## Ba4 Nb2 O9 (P6$_3$/m)
HSE results
computed least direct gap: 5.16 eV
computed band gap with spin-orbit coupling: 5.16 eV

## C18H20MnN4O6S2 (P-1)
HSE results
computed least direct gap: 2.28 eV

## Br2 Eu1 Hg1 (R-3m)
HSE results
computed least direct gap: 3.15 eV
computed band gap with spin-orbit coupling: 2.91 eV

## Br4 Ca1 In1 Na1 (Imma)
HSE results
computed least direct gap: 4.04 eV
computed band gap with spin-orbit coupling: 3.81 eV

## LiAc2RhO6 (C2/m)
HSE results
computed least direct gap: 1.17 eV

## C$_{24}$H$_{34}$O$_6$ (C2)
HSE results
computed least direct gap: 4.87 eV
computed band gap with spin-orbit coupling: 4.82 eV

## O10 Se2 Zn2 (P2$_1$/c)
HSE results
computed least direct gap: 4.97 eV

## B2 Bi4 O9 (P2$_1$/c)
HSE results
computed least direct gap: 4.00 eV
computed band gap with spin-orbit coupling: 3.53 eV
computed least direct gap with spin-orbit coupling: 3.53 eV
experiment: band gap = 3.02 eV

## Zn2CrTa2O8 (C2/c)
HSE results
computed least direct gap: 2.30 eV
computed band gap with spin-orbit coupling: 2.28 eV

## O2 Te1 Y2 (P6$_3$/mmc)
HSE results
computed least direct gap: 1.50 eV
computed band gap with spin-orbit coupling: 1.19 eV
computed least direct gap with spin-orbit coupling: 1.19 eV

## As2 Hf1 K2 O8 (P-3)
HSE results
computed least direct gap: 6.19 eV
computed band gap with spin-orbit coupling: 6.12 eV
computed least direct gap with spin-orbit coupling: 6.17 eV

## Ag2Co2NpS6 (C2/m)
r²SCAN results
computed least direct gap: 0.57 eV
computed band gap with spin-orbit coupling: 0.30 eV

## gamma-Ni$_2$SiO$_4$
GW (G0W0@r2SCAN) results
computed least direct gap: 5.24 eV
computed band gap with spin-orbit coupling: 5.24 eV
quasiparticle weight at valence top: 0.74
quasiparticle weight at conduction bottom: 0.69

## B6 Cd1 O18 Pb8 (R-3)
HSE results
computed least direct gap: 4.13 eV
computed band gap with spin-orbit coupling: 3.94 eV
computed least direct gap with spin-orbit coupling: 4.02 eV

## Ca1 O2 Tl2 (R-3m)
r2SCAN+rVV10 results
computed least direct gap: 1.98 eV
computed band gap with spin-orbit coupling: 1.93 eV

## C$_{16}$H$_{11}$N$_3$ (P-1)
r2SCAN+rVV10 results
computed least direct gap: 1.96 eV

## I6 O18 Ti1 Tl2 (R-3)
HSE results
computed least direct gap: 3.74 eV
computed band gap with spin-orbit coupling: 3.71 eV
computed least direct gap with spin-orbit coupling: 3.71 eV

## Li4CaN2 (I41/amd)
HSE results
computed least direct gap: 2.43 eV
computed band gap with spin-orbit coupling: 2.25 eV

## Cl1 Gd1 I2 (C2/m)
HSE results
computed least direct gap: 3.89 eV
computed band gap with spin-orbit coupling: 3.45 eV

## F7 Pu1 Ti1 (P2$_1$)
HSE results
computed least direct gap: 2.24 eV

## VCl5 (P-1)
HSE results
computed least direct gap: 2.11 eV
computed band gap with spin-orbit coupling: 1.99 eV

## Ba1 Cu1 F6 Ga1 (C2)
HSE results
computed least direct gap: 3.52 eV
computed band gap with spin-orbit coupling: 3.36 eV

## Cd1 K2 Si1 (Cmcm)
HSE results
computed least direct gap: 0.75 eV
computed band gap with spin-orbit coupling: 0.42 eV

## ZnSc$_2$S$_4$ thiospinel
GW (G0W0@r2SCAN) results
computed least direct gap: 2.07 eV
quasiparticle weight at valence top: 0.77
quasiparticle weight at conduction bottom: 0.78
computed band gap with spin-orbit coupling: 2.04 eV
computed least direct gap with spin-orbit coupling: 2.04 eV
experiment: band gap = 2.07 eV (powder, diffuse reflectance)